## BaSeO4 (space group I41/amd)
r2SCAN meta-GGA results
volume: 17.7 Å³ per atom
expt.: BaSeO4 (Pnma): volume 15.63 Å³/atom (293 K, diffraction)

## ordered CdSe0.5Te0.5 (space group I-42d), pressurized to 0.5 GPa
HSE06 hybrid DFT results
volume: 31.7 Å³ per atom